Au2Na3Ag3Se4 (space group Cm) by MACE-MPA-0 (machine-learned potential) -> cell volume per atom 27 Å³ per atom
CoCu (space group #166), +1.5% uniaxial strain parallel to [11-20] by PBE -> net magnetization 0.8 μ_B/atom
HfZrC2 (space group #166), 10 GPa by rSCAN -> calculated band gap Eg 0.0 eV
MgZnO2 (space group #8) by PBEsol -> lattice parameter along the a axis 11.72 Å, b-axis length 3.267 Å, cell parameter along the c axis 7.638 Å, volumetric mass density 4.261 g/cm3, average nearest-neighbor distance 1.973 Å
Nb3CN2 (space group #155) by r2SCAN -> average DOS within approximately ±0.2 eV of the Fermi level 0.413 states/eV per atom
TaZr2NbO8 (space group #115), 7.5 GPa by PBEsol -> cell volume per atom 10 Å³ per atom
LiFe6Ge3Si (space group R3m) by PBEsol -> calculated band gap Eg 0.0 eV
Au (space group Im-3m) by PBE -> average DOS within approximately ±0.2 eV of the Fermi level 0.294 states/eV per atom, avg. Fermi velocity vF 13.67 10⁵ m/s, elastic stiffness coefficient c11 128.7 GPa, elastic stiffness coefficient c12 138.3 GPa, elastic stiffness coefficient c44 54.73 GPa
Pb2SSe (space group P4/mmm) by PET-OMat-S (machine-learned potential) -> cell volume per atom 29 Å³ per atom
Y3Sc2InN6 (space group #8), biaxially strained by -1.5% in the (010) plane by PET-OMat-S (machine-learned potential) -> strain energy Es 6.957 meV atom⁻¹, direction-averaged in-plane stress σip (positive for tension) -5.597 GPa
Al3As2Sb (space group P3m1) by r2SCAN -> E_f -0.5 eV atom⁻¹
TaO2F (space group #123) by r2SCAN -> cell volume per atom 15 Å³ per atom
Au2Bi (space group P63/mmc) by PBE+D3 -> cell volume per atom 22 Å³ per atom; vs experimental value: Au2Bi (Fd-3m): volume = 20.87 Å³/atom (diffraction)
Cd2Mg2S3Te (space group #156) by MACE-MPA-0 (machine-learned potential) -> elastic stiffness coefficient c44 13.21 GPa, ν_VRH 0.356, polycrystalline longitudinal elastic wave velocity vl 4.099 km/s, transverse acoustic velocity vT in polycrystalline form 1.940 km/s, θD from elastic constants 216.6 K
ZrPtS4 (space group #12), biaxially strained by -1.5% in the (100) plane by optB88-vdW -> calculated min. direct gap 0.721 eV
MgCo6Ge6 (space group #191), biaxially strained by +1% in the (10-10) plane by PBEsol -> cell volume per atom 13 Å³ per atom; vs experimental value: unstrained MgCo6Ge6 (P6/mmm): volume = 13.27 Å³/atom (diffraction)
thiospinel NiCo2S4 by PBEsol -> cell volume per atom 14 Å³ per atom
CdGeS2 (space group #140), biaxially strained by +2.4% in the (001) plane by revTPSS -> calculated band gap Eg 0.0 eV
Sr3Co4Al4 (space group #217) by PBE -> cell volume per atom 20 Å³ per atom
Sc2GaAlO6 (space group #187), 8 GPa by RPBE -> electron effective mass 0.61 m₀
In3GaP4 (space group #38) by HSE06@PBE -> calculated band gap Eg 1.3 eV; vs experimental value: In0.75Ga0.25P (P63mc): band gap = 1.6 eV (nanostructure, 10 K, photoluminescence assigned to band-to-band emission)
hexagonal La2O3 (space group #164) by PBE -> minimum optical phonon frequency ω_min at the Γ point (imaginary modes negative) 97.66 1/cm, ε∞ (isotropic average) 4.757, n∞ (orientational average) 2.181, signed birefringence (nε − nω) -0.029; vs experimental value: electronic permittivity = 4 (from refractive index squared), refractive index = 2
Ti2SiGe3 (space group #5), +1% uniaxial strain parallel to [001] by PET-MAD-S 1.6 (machine-learned potential) -> cell volume per atom 15 Å³ per atom
Hf2Ag (space group #139), biaxially strained by +3% in the (001) plane by AM05 (remark: doubtful: differences from other cells or methods may come from unequal k-meshes, smearings or other settings; without LO-TO splitting) -> maximum zone-center phonon frequency (no LO-TO splitting) 160 1/cm
CoNiB2 (space group Amm2) by PBE -> cell volume per atom 8 Å³ per atom
WSSe (space group #160) by GFN1-xTB (tight binding) -> minimum optical phonon frequency ω_min at the Γ point (imaginary modes negative) 214.2 1/cm
HfZr2SiO8 (space group C222) by PBE -> cell volume per atom 13 Å³ per atom
CuNbO3 (space group #167) by MACE-MPA-0 (machine-learned potential) -> bulk modulus K 193 GPa
Sn2GeTe3 (space group #164), biaxially strained by +1% in the (0001) plane by MACE-MPA-0 (machine-learned potential) -> strain energy Es 1.001 meV atom⁻¹, direction-averaged in-plane stress σip (positive for tension) 0.518 GPa
TiCoCu (space group Imma) by PET-OMat-S (machine-learned potential) -> E_f -0.1 eV atom⁻¹
Zr3Si3N8 (space group #174) by HSE06 -> calculated band gap Eg 3.2 eV
epsilon-InSe, biaxially strained by +1% in the (0001) plane by PBE+D3(BJ) -> cell volume per atom 29 Å³ per atom